At the DFT-HSE06 level, the (11-20) SrCa<sub>2</sub>Mg<sub>2</sub>Ga<sub>2</sub> surface [No. 166] (4.8 Å film) shows a work function φ of 2.90 eV.
At the DFT-HSE06 level, aluminum (Al) [No. 139] shows an electronic DOS in a window of about ±0.4 eV centered on the Fermi energy of 0.345 states/eV per atom.
According to DFT-r2SCAN, Ti<sub>2</sub>Ta<sub>5</sub>Nb [No. 139] has an electronic DOS in a window of about ±0.4 eV centered on the Fermi energy of 1.441 states/eV per atom.
According to r²SCAN+SOC, Zr<sub>3</sub>Ti<sub>3</sub>Ta<sub>2</sub>N<sub>2</sub> [No. 69] has a formation energy per atom of -0.75 eV/atom.
According to WC, a neutral O self-interstitial (O<sub>i</sub>) in hexagonal LaH<sub>3</sub>O<sub>3</sub> [No. 176] (28-atom cell, from the pure elements) (remark: doubtful: it includes the strain energy of another functional's geometry) has an E<sub>form</sub> of 0.22 eV.
According to DFT-r2SCAN, S replacing Se (SSe) in BeZn<sub>3</sub>Se<sub>4</sub> [No. 215] (1 in 16) has a unit-cell parameter a of 5.522 Å, an average of the 4 shortest interatomic distances from the doping site of 2.304 Å and a ΔV/V (per-atom volumes) of -0.953 %.
At the vdW-DF2 level, a 2D sheet of Ge<sub>3</sub>As<sub>2</sub>P [No. 12] (1 layer) (remark: doubtful: it includes the strain energy of another functional's geometry) shows a formation energy per atom of 0.13 eV/atom.
According to DFT (LDA), a 2D sheet of 2H-tungsten disulfide [No. 194] (3 layers) has an E<sub>vac</sub> − E<sub>CBM</sub> of 3.86 eV. Experiment gives WS2 (R3m) an electron affinity of 3.62 eV (film, 1 layer, inverse photoemission with UPS).
At the r²SCAN+D3(BJ)-ATM level, Ca4Ir2Rh2AlGa [C2] shows an electronic DOS in a window of about ±0.4 eV centered on the Fermi energy of 0.425 states/eV per atom.
According to DFT-r2SCAN, the (11-20) Cd<sub>2</sub>STe surface [No. 160] (6.5 Å film) has a mean nearest-neighbour distance of 2.573 Å, a separation of the film's two opposite outermost atomic planes of 5.075 Å and a shortest interatomic distance of 2.470 Å.
At the rev-vdW-DF2 level, B replacing Ga (BGa) (site 1 of 4) in InGa<sub>4</sub>AlP<sub>6</sub> [No. 5] (1 in 12) shows a theoretical width of the largest electronic gap close to E<sub>F</sub> of 1.327 eV and a theoretical HOMO-LUMO gap of 1.327 eV.
According to DFT-r2SCAN, Ba replacing Y (BaY) (site 2 of 2) in CaY<sub>2</sub>ZrO<sub>6</sub> [No. 146] (1 in 8) has an energy of substitution of 5.17 eV.
At the DFT-PBEsol level, C replacing N (CN) (site 3 of 6) in Zr<sub>3</sub>Ti<sub>2</sub>NbN<sub>6</sub> [No. 156] (4.17% C) shows an electronic DOS in a window of about ±0.4 eV centered on the Fermi energy of 0.370 states/eV per atom.
At the DFT (LDA) level, W2Al3Ge [Amm2] shows an electronic DOS in a window of about ±0.4 eV centered on the Fermi energy of 0.684 states/eV per atom.
At the DFT-r2SCAN level, Cr replacing Zn (CrZn) in hexagonal zinc telluride [No. 186] (1 in 18) shows a total magnetic moment per cell of 4 μB and a largest single-site spin moment (m<sub>max</sub>) of 3.833 μB.
At the DFT-PBEsol level, the (110) Ta<sub>5</sub>Ru surface [No. 123] (11.3 Å film) shows a work function φ of 4.66 eV.
At the MS-B86bl level, the (100) face of neptunium (Np) [No. 129] (4.6 Å film) shows a work function φ of 3.32 eV.
According to GAM, the (100) Pb<sub>4</sub>SnSe<sub>5</sub> surface [No. 71] (4.3 Å film) has a theoretical bandgap energy of 1.30 eV.
At the r²SCAN+SOC level, the (010) Ta<sub>3</sub>Mo surface [No. 71] (9.2 Å film) shows an electronic DOS in a window of about ±0.2 eV centered on the Fermi energy of 1.013 states/eV per atom.
At the r²SCAN+SOC level, Ag replacing Au (AgAu) (6-fold site) in Ba<sub>2</sub>Pt<sub>5</sub>Au<sub>5</sub> [No. 47] (1 in 10) shows an electronic DOS in a window of about ±0.4 eV centered on the Fermi energy of 0.440 states/eV per atom.
At the HISS level, the (010) CdHgSeTe surface [No. 26] (7.7 Å film) shows a theoretical minimum direct band gap of 1.788 eV.
At the DFT-PBEsol level, Y replacing Ca (YCa) in CaMgAl<sub>4</sub> [No. 216] (1 in 8) (remark: doubtful) shows an electronic DOS in a window of about ±0.4 eV centered on the Fermi energy of 0.554 states/eV per atom.
At the r²SCAN+D3(BJ) level, TiSn<sub>3</sub>S<sub>5</sub>Se<sub>3</sub> [No. 6] shows a theoretical HOMO-LUMO gap of 0.000 eV.
According to DFT-PBEsol, Al replacing Zn (AlZn) (site 2 of 5) in Y<sub>2</sub>AuZn<sub>7</sub> [No. 21] (1 in 21) has an energy of substitution of -0.36 eV.
According to DFT-r2SCAN, O substituting for C (site 2 of 3) in Ti6C5F [C2/m] (1 in 20) has an energy of substitution of -3.44 eV.
According to WC, WMoRu<sub>3</sub>Co<sub>3</sub> [No. 187] has an electronic DOS in a window of about ±0.4 eV centered on the Fermi energy of 0.956 states/eV per atom.
According to PET-OMat-S (machine-learned potential), MoWP2O8F2 [P-1] has a shear modulus (VRH average) of 20.24 GPa, an aggregate Young's modulus Y (VRH) of 54.00 GPa, a highest Γ-point phonon frequency of the simulation cell of 1121 1/cm, an alloy formation enthalpy from the C2/c parent compounds WPO<sub>4</sub>F and MoPO<sub>4</sub>F of -2.405 meV/atom, an isotropic Poisson ratio (VRH) of 0.334 and a polycrystalline longitudinal sound velocity of 4.369 km/s.
According to HISS+SOC, the (11-20) Ca<sub>2</sub>AuO<sub>2</sub>Br surface [No. 166] (5.7 Å film) has an E<sub>vac</sub> − E<sub>CBM</sub> of 1.75 eV.
At the DFT-HSE06 level, Ni replacing Au (NiAu) (7-fold site) in YScAu<sub>2</sub>Ge<sub>2</sub> [No. 156] (1 in 8) shows an electronic DOS in a window of about ±0.4 eV centered on the Fermi energy of 0.120 states/eV per atom.
According to DFT-r2SCAN, Au replacing Ti (AuTi) in B2 TiRu [No. 221] (1 in 16) has a unit-cell parameter a of 3.071 Å, an average of the 8 shortest interatomic distances from the doping site of 2.755 Å and a ΔV/V (per-atom volumes) of 0.390 %.
At the DFT-HSE06 level, the (001) IrBiO<sub>4</sub> surface [No. 14] (3.7 Å film) shows a theoretical minimum direct band gap of 1.814 eV.
According to SG4, Zr replacing La (ZrLa) (site 3 of 3) in BaLa<sub>5</sub>Sb<sub>6</sub> [No. 12] (1 in 15) has an electronic DOS in a window of about ±0.4 eV centered on the Fermi energy of 0.434 states/eV per atom.